| Compound | Symmetry | Functional | Remark | Result | experiment |
|---|---|---|---|---|---|
| cubic caesium silver bismuth bromide | - | r²SCAN | - | lattice parameter a 11.344 Å | a = 11.271 Å (double perovskite) |
| orthorhombic Cd1 Ce1 Cs1 Se3 | Cmcm | HSE06+D3 | - | lattice parameter a 4.341 Å; unit-cell parameter b 15.387 Å; lattice constant c 11.298 Å | a = 4.388, b = 15.758, c = 11.424 Å (153 K, diffraction, on the paper's own axes) |
| mullite-type Bi2Fe4O9 | - | rVV10 | - | lattice parameter a 8.013 Å; unit-cell parameter b 8.577 Å; lattice constant c 6.035 Å | a = 7.94, b = 8.44, c = 6.01 Å (diffraction, on the paper's own axes) |
| orthorhombic As1 Cu1 Pb1 S3 | Pmn21 | r²SCAN | - | lattice parameter a 7.640 Å; unit-cell parameter b 8.171 Å; lattice constant c 8.930 Å | a = 7.634, b = 8.076, c = 8.737 Å (diffraction, on the paper's own axes) |
| rutile GeO2 | P42/mnm | revTPSS | - | lattice parameter a 4.439 Å; lattice constant c 2.896 Å | a = 4.397, c = 2.863 Å (diffraction) |
| tetragonal barium copper sulfide fluoride | P4/nmm | HSEsol | - | lattice parameter a 4.061 Å; lattice constant c 8.938 Å | a = 4.123, c = 9.033 Å |
| NaNO2 | Imm2 | GGA-PBEsol | - | lattice parameter a 3.562 Å; unit-cell parameter b 5.412 Å; lattice constant c 5.527 Å | a = 3.518, b = 5.382, c = 5.535 Å (120 K, on the paper's own axes) |
| orthorhombic Ga2 S5 Sn2 | Pna21 | B3LYP | - | lattice parameter a 13.030 Å; unit-cell parameter b 6.581 Å; lattice constant c 11.226 Å | a = 12.41, b = 6.22, c = 10.88 Å (diffraction, on the paper's own axes) |
| B19 TiPt | Pmma | r²SCAN0 | - | lattice parameter a 4.573 Å; unit-cell parameter b 2.750 Å; lattice constant c 4.846 Å | a = 4.592, b = 2.761, c = 4.838 Å (powder, on the paper's own axes) |
| ZrTe3O8 | Ia-3 | r²SCAN0 | - | lattice parameter a 11.347 Å | a = 11.308 Å (293 K, diffraction) |
| orthorhombic indium orthovanadate | Cmcm | r²SCAN+D3 | - | lattice parameter a 5.741 Å; unit-cell parameter b 8.460 Å; lattice constant c 6.617 Å | a = 5.758, b = 8.53, c = 6.587 Å (powder X-ray diffraction, on the paper's own axes) |
| perovskite gadolinium manganite | - | revPBE | - | lattice parameter a 5.998 Å; unit-cell parameter b 7.492 Å; lattice constant c 5.412 Å | a = 5.866, b = 7.431, c = 5.318 Å (diffraction, on the paper's own axes) |
| B2 ScAu | - | r²SCAN+rVV10 | - | lattice parameter a 3.370 Å | a = 3.37 Å (diffraction) |
| Sr-åkermanite (distrontium magnesium disilicate) | P-421m | vdW-DF2 | - | lattice parameter a 8.148 Å; lattice constant c 5.276 Å | a = 8.011, c = 5.164 Å (295 K, powder XRD) |
| cubic cobalt diselenide | - | r²SCAN | - | lattice parameter a 5.883 Å | a = 5.86 Å (cP12) |
| LiSrBO3 | P21/c | r²SCANh | - | lattice parameter a 6.476 Å; unit-cell parameter b 6.682 Å; lattice constant c 7.677 Å; angle between the a and c axes 122.74 deg | a = 6.476, b = 6.684 Å (diffraction, on the paper's own axes) |
| tetragonal thorium oxide telluride | P4/nmm | r²SCAN | it relaxed far from the starting structure | lattice parameter a 4.041 Å; lattice constant c 8.969 Å | a = 4.12, c = 7.56 Å (PbFCl type, X-ray diffraction) |
| α-Sb5O7I | - | revPBE | it relaxed far from the starting structure | lattice parameter a 7.337 Å; unit-cell parameter b 14.900 Å; lattice constant c 14.354 Å; angle between the a and c axes 122.74 deg | - |
| monoclinic Ba2 O11 Te2 V2 | P21/m | optB86b-vdW | - | lattice parameter a 7.465 Å; unit-cell parameter b 7.674 Å; lattice constant c 9.561 Å; angle between the a and c axes 93.62 deg | - |
| orthorhombic dicalcium ferrite | Pnma | revTPSS | - | lattice parameter a 5.424 Å; unit-cell parameter b 14.730 Å; lattice constant c 5.580 Å | a = 5.425, b = 14.769, c = 5.598 Å (diffraction, on the paper's own axes) |
| L21 Co2MnGe | - | r²SCAN+D4 | - | lattice parameter a 5.669 Å | a = 5.743 Å (L21, 298 K) |
| orthorhombic Ba2 In1 Sm1 Te5 | Cmc21 | r²SCAN+D3 | - | lattice parameter a 4.570 Å; unit-cell parameter b 20.339 Å; lattice constant c 14.207 Å | a = 4.535, b = 20.151, c = 14.086 Å (153 K, diffraction, on the paper's own axes) |
| Yb2CdS4 thiospinel | - | vdW-DF2 | - | lattice parameter a 11.456 Å | a = 11.055 Å (spinel) |
| monoclinic molybdenum oxide dichloride | C2/m | BLYP | it relaxed far from the starting structure | lattice parameter a 22.300 Å; unit-cell parameter b 3.808 Å; lattice constant c 6.726 Å; angle between the a and c axes 101.20 deg | a = 12.721, b = 3.755, c = 6.524 Å (monoclinic NbOCl2-type layered, on the paper's own axes) |